alpha-lithium metaaluminate was studied in PET-OMat-S (machine-learned potential), where its cell volume per atom equals 8 Å3/atom. In experiments on LiAlO2 (P41212), the volume is 10.52 Å³/atom (diffraction).
delta′-niobium mononitride (biaxially strained by -1% in the (0001) plane) was studied in PET-OMat-S (machine-learned potential), where its cell volume per atom equals 11 Å3/atom. In the lab, unstrained NbN (P63/mmc) shows a volume of 10.55 Å³/atom (diffraction).
monoclinic ordered Ge0.5Si0.5O2 (P2, no. 3) (-0.5% [001] uniaxial strain) was studied in PET-OMAD-S (machine-learned potential), where its cell volume per atom equals 13 Å3/atom.
Within DFT (PBEsol), wurtzite cadmium(II) oxide (P6_3mc, no. 186) is found to have a cell volume per atom of 16 Å3/atom. Measurements on CdO (Fm-3m) find a volume of 12.94 Å³/atom (diffraction).
Within DFT (PBE), monoclinic Ti2VCN2 (C2, no. 5) (ordered Imm2 structure) is found to have a cell volume per atom of 9 Å3/atom.
Within PBE+D4, monoclinic ordered In0.25Ga0.25Al0.5N (Cm, no. 8) (+1.5% [001] uniaxial strain) is found to have a cell volume per atom of 12 Å3/atom.
Within DFT (PBE), cubic Co (cobalt) (Fm-3m, no. 225) is found to have a cell volume per atom of 11 Å3/atom. In the lab, it shows a volume of 11.13 Å³/atom (291 K, diffraction).
Within DFT (PBEsol), Au2Ni2In (P3m1) is found to have a cell volume per atom of 15 Å3/atom.
Within SevenNet-l3i5 (machine-learned potential), trigonal CrMoN2 (P-3m1, no. 164) (biaxially strained by -2% in the (10-10) plane) is found to have a cell volume per atom of 9 Å3/atom.
Hg2STe (P3m1) (-2% uniaxial strain along [0001]) was studied in PW91, where its cell volume per atom equals 32 Å3/atom.
Within rigid-ion Morse (force field), tetragonal ordered Mg0.25Zn0.75O (I-42m, no. 121) (biaxially strained by -0.75% in the (001) plane) is found to have a cell volume per atom of 12 Å3/atom.
Within DFT (PBE), rhombohedral ordered Sc0.8In0.2N (R-3m, no. 166) (biaxially strained by +2.4% in the (0001) plane) is found to have a cell volume per atom of 12 Å3/atom.
Within DFT (PBEsol), SnSiC2 (P-4m2) is found to have a cell volume per atom of 13 Å3/atom.
SrPbTi2O6 (P4/mmm) was studied in PW91, where its cell volume per atom equals 12 Å3/atom.
Within CHGNet 0.3.0 (machine-learned potential), orthorhombic Sn3Ge3Se3TeS2 (Amm2, no. 38) (under an applied pressure of 1.5 GPa) (remark: doubtful: it relaxed to a cell whose proportions differ from the given one's by over 8%) is found to have a cell volume per atom of 25 Å3/atom.
beta-Fe2PO5 (under an applied pressure of 10 GPa) was studied in SevenNet-l3i5 (machine-learned potential), where its cell volume per atom equals 11 Å3/atom. Experimentally, Fe2PO5 (I41/amd) at ambient pressure has a volume of 11.08 Å³/atom (293 K, diffraction).
Within Stillinger-Weber (force field), Hg6S2SeTe3 (Cm) (-1% biaxial strain in the (001) plane) is found to have a cell volume per atom of 29 Å3/atom.
cubic ordered Cs0.25K0.75Cl (Pm-3m, no. 221) (biaxially strained by -1.6% in the (001) plane) was studied in DFT (PBE), where its cell volume per atom equals 35 Å3/atom.
rhombohedral Rh2S3 (rhodium sesquisulfide) (R-3c, no. 167) (under an applied pressure of 3 GPa) was studied in DFT (PBE), where its cell volume per atom equals 16 Å3/atom. When Rh2S3 (Pbcn) at ambient pressure is measured, the volume is 15.54 Å³/atom (diffraction).
NiAs-type titanium monoantimonide (P6_3/mmc, no. 194) (+2% [0001] uniaxial strain) was studied in DFT-LDA, where its cell volume per atom equals 21 Å3/atom. Measurements on unstrained TiSb (P63/mmc) find a volume of 22.91 Å³/atom (diffraction).
rock-salt barium telluride (Fm-3m, no. 225) was studied in PET-OMat-S (machine-learned potential), where its cell volume per atom equals 45 Å3/atom. Measurements on it find a volume of 42.62 Å³/atom (diffraction).
Within PET-OMAD-S (machine-learned potential), rhombohedral Cs2TiCl3Br3 (R3m, no. 160) (under an applied pressure of 4.5 GPa) is found to have a cell volume per atom of 26 Å3/atom.
Within PET-MAD-S 1.6 (machine-learned potential), K2ClBr (P4mm) is found to have a cell volume per atom of 29 Å3/atom.
Within PET-OMat-S (machine-learned potential), hexagonal KCaCO3F (P-6m2, no. 187) (biaxially strained by -1.2% in the (0001) plane) is found to have a cell volume per atom of 15 Å3/atom. Experiment gives unstrained KCaCO3F (P-6m2) a volume of 14.34 Å³/atom (295 K, diffraction).
monoclinic In2GeSiO7 (Cm, no. 8) was studied in PET-OMAD-S (machine-learned potential), where its cell volume per atom equals 12 Å3/atom.
tetragonal MoGeHf (I4mm, no. 107) was studied in DFT (PBE), where its cell volume per atom equals 18 Å3/atom.
Within r2SCAN meta-GGA, C11b niobium disilicide is found to have a cell volume per atom of 15 Å3/atom. Experimentally, NbSi2 (P6222) has a volume of 14.60 Å³/atom (diffraction).
Within PET-OMat-S (machine-learned potential), SnCSi6 (R3m) is found to have a cell volume per atom of 19 Å3/atom.
rhombohedral MnCo3PbGe3 (R3, no. 146) was studied in MACE-MPA-0 (machine-learned potential), where its cell volume per atom equals 14 Å3/atom.
Within SevenNet-0 (machine-learned potential), rhombohedral RuCo3Si4 (R3, no. 146) (-4.5% [1-100] uniaxial strain) is found to have a cell volume per atom of 11 Å3/atom.
trigonal TiMoN2 (P-3m1, no. 164) was studied in DFT-LDA, where its cell volume per atom equals 9 Å3/atom.
Within MACE-MPA-0 (machine-learned potential), Ru3Ni (Pmmm) (+1% biaxial strain in the (001) plane) is found to have a cell volume per atom of 13 Å3/atom.